Calculated properties

| Formula | Symmetry | Case | lab value | Method | Result |
|---|---|---|---|---|---|
| Cd2PtO4 | Pbam | - | - | G0W0 from r2SCAN | min. Eg^dir (G0W0, r2SCAN start) 1.98 eV; smallest vertical gap minus band gap by single-shot GW on r2SCAN orbitals 0.11 eV |
| Sr8Bi4O17 | Cm | - | - | G0W0 from r2SCAN | min. Eg^dir (G0W0, r2SCAN start) 2.56 eV; smallest vertical gap minus band gap by single-shot GW on r2SCAN orbitals 0.21 eV |
| orthorhombic yttrium borate | Cmcm, #63 | - | - | G0W0 from r2SCAN | min. Eg^dir (G0W0, r2SCAN start) 8.27 eV; smallest vertical gap minus band gap by single-shot GW on r2SCAN orbitals 0.02 eV |
| orthorhombic indium aluminum nitride InAl2N3 | Cmc21, #36 | - | - | G0W0 from r2SCAN | min. Eg^dir (G0W0, r2SCAN start) 3.03 eV |
| monoclinic Bi2(SeO3)2(SeO4) | C2/c, #15 | - | - | G0W0 from r2SCAN | min. Eg^dir (G0W0, r2SCAN start) 6.10 eV; smallest vertical gap minus band gap by single-shot GW on r2SCAN orbitals 0.09 eV |
| pyrochlore bismuth zirconate | - | - | Bi2Zr2O7 (defect fluorite, Fm-3m): band gap = 2.27 eV (powder, UV-Vis-NIR diffuse reflectance) | G0W0 from r2SCAN | min. Eg^dir (G0W0, r2SCAN start) 4.24 eV; smallest vertical gap minus band gap by single-shot GW on r2SCAN orbitals 0.00 eV |
| trigonal strontium borophosphate | P3121, #152 | - | - | G0W0 from r2SCAN | min. Eg^dir (G0W0, r2SCAN start) 8.95 eV; smallest vertical gap minus band gap by single-shot GW on r2SCAN orbitals 0.00 eV |
| Lu4Hf3O12 | P-1 | - | - | G0W0 from r2SCAN | min. Eg^dir (G0W0, r2SCAN start) 6.75 eV; smallest vertical gap minus band gap by single-shot GW on r2SCAN orbitals 0.05 eV |
| bixbyite In2O3 | Ia-3 | - | band gap = 2.8 eV (cubic, direct) | G0W0 from r2SCAN | min. Eg^dir (G0W0, r2SCAN start) 2.85 eV; smallest vertical gap minus band gap by single-shot GW on r2SCAN orbitals 0.00 eV |
| zircon-type lutetium orthovanadate | - | - | band gap = 3.87 eV (luminescence excitation spectra) | G0W0 from r2SCAN | min. Eg^dir (G0W0, r2SCAN start) 5.14 eV; smallest vertical gap minus band gap by single-shot GW on r2SCAN orbitals 0.02 eV |
| tetragonal lithium cyanamide | I4/mmm, #139 | start: r²SCAN | - | G0W0 from r2SCAN | min. Eg^dir (G0W0, r2SCAN start) 6.38 eV; smallest vertical gap minus band gap by single-shot GW on r2SCAN orbitals 0.00 eV |
| monoclinic LiSi2P3 | Cc, #9 | start: r²SCAN | - | G0W0 from r2SCAN | min. Eg^dir (G0W0, r2SCAN start) 1.73 eV; smallest vertical gap minus band gap by single-shot GW on r2SCAN orbitals 0.06 eV |
| Os2Sn3 | P-4c2 | - | - | G0W0 from r2SCAN | min. Eg^dir (G0W0, r2SCAN start) 0.53 eV; smallest vertical gap minus band gap by single-shot GW on r2SCAN orbitals 0.02 eV |
| monoclinic indium germanate | - | - | band gap = 4.43 eV | G0W0 from r2SCAN | min. Eg^dir (G0W0, r2SCAN start) 4.49 eV; smallest vertical gap minus band gap by single-shot GW on r2SCAN orbitals 0.00 eV |
| monoclinic Sb2(SO3)2(SO4) | C2/c, #15 | start: r²SCAN | - | G0W0 from r2SCAN | min. Eg^dir (G0W0, r2SCAN start) 6.56 eV; smallest vertical gap minus band gap by single-shot GW on r2SCAN orbitals 0.15 eV |
| Ba4Bi2O9 | P-1 | - | - | G0W0 from r2SCAN | min. Eg^dir (G0W0, r2SCAN start) 2.56 eV; smallest vertical gap minus band gap by single-shot GW on r2SCAN orbitals 0.02 eV |
| cubic beryllium telluride | F-43m, #216 | start: r²SCAN | smallest direct gap = 4.1 eV (298 K) | G0W0 from r2SCAN | min. Eg^dir (G0W0, r2SCAN start) 5.06 eV; smallest vertical gap minus band gap by single-shot GW on r2SCAN orbitals 1.83 eV |
| Cs2Sr3Br8 | C2/m | - | - | G0W0 from r2SCAN | min. Eg^dir (G0W0, r2SCAN start) 7.59 eV; smallest vertical gap minus band gap by single-shot GW on r2SCAN orbitals 0.13 eV |
| monoclinic Ag2CdSiSeS3 | Cm, #8 | - | - | G0W0 from r2SCAN | min. Eg^dir (G0W0, r2SCAN start) 2.12 eV; smallest vertical gap minus band gap by single-shot GW on r2SCAN orbitals 0.13 eV |
| monoclinic indium gallium nitride In3GaN4 | Cm, #8 | - | - | G0W0 from r2SCAN | min. Eg^dir (G0W0, r2SCAN start) 0.88 eV; smallest vertical gap minus band gap by single-shot GW on r2SCAN orbitals 0.00 eV |
| InSiSe3 | P-31m | - | - | G0W0 from r2SCAN | min. Eg^dir (G0W0, r2SCAN start) 2.50 eV; smallest vertical gap minus band gap by single-shot GW on r2SCAN orbitals 0.25 eV |
| orthorhombic intermetallic Cs2PdBi2 | Cmcm, #63 | start: r²SCAN | - | G0W0 from r2SCAN | min. Eg^dir (G0W0, r2SCAN start) 1.51 eV; smallest vertical gap minus band gap by single-shot GW on r2SCAN orbitals 0.25 eV |
| hexagonal magnesium molybdenum nitride MgMoN2 | P63/mmc, #194 | - | - | G0W0 from r2SCAN | min. Eg^dir (G0W0, r2SCAN start) 2.29 eV; smallest vertical gap minus band gap by single-shot GW on r2SCAN orbitals 1.02 eV |
| c-silicon | - | - | smallest direct gap = 3.5 eV (298 K, at zone centre) | G0W0 from r2SCAN | min. Eg^dir (G0W0, r2SCAN start) 3.39 eV; smallest vertical gap minus band gap by single-shot GW on r2SCAN orbitals 2.07 eV |